Simulation summary

Crystal & Space group & System & Functional & Remark & Calculated band gap Eg [eV] & experiment \\
\hline
Sb2SeTe2 & R3m, No. 160 & +2% strain applied along the [11-20] axis & PBE+D3(BJ) & doubtful & 0.15 & unstrained Sb2SeTe2 (alloy, R-3m): band gap = 0.42 eV (98 K, FTIR) \\